Simulation summary

When CSi7 (R3, #146) is calculated with GGA-PBEsol, the cell volume per atom is 15.5 Å³/atom.
When MnCr2S4 (P-1) is calculated with HSE12, the highest spin magnetic moment among all atomic sites is 4.356 Bohr magnetons. As measured, MnCr2S4 (Fd-3m) has an ordered moment of 4.7 μB (powder, for Mn, 4.2 K, neutron diffraction).
When Al4Sn (I4/m, #87) is calculated with GGA-PBEsol, the cell volume per atom is 18.4 Å³/atom.
We ran vdW-DF3-opt2 on Sc2RuNi (P4/mmm, #123) (at 5 GPa) (remark: doubtful) and found that its average band velocity magnitude at EF is 3.882 10⁵ m/s.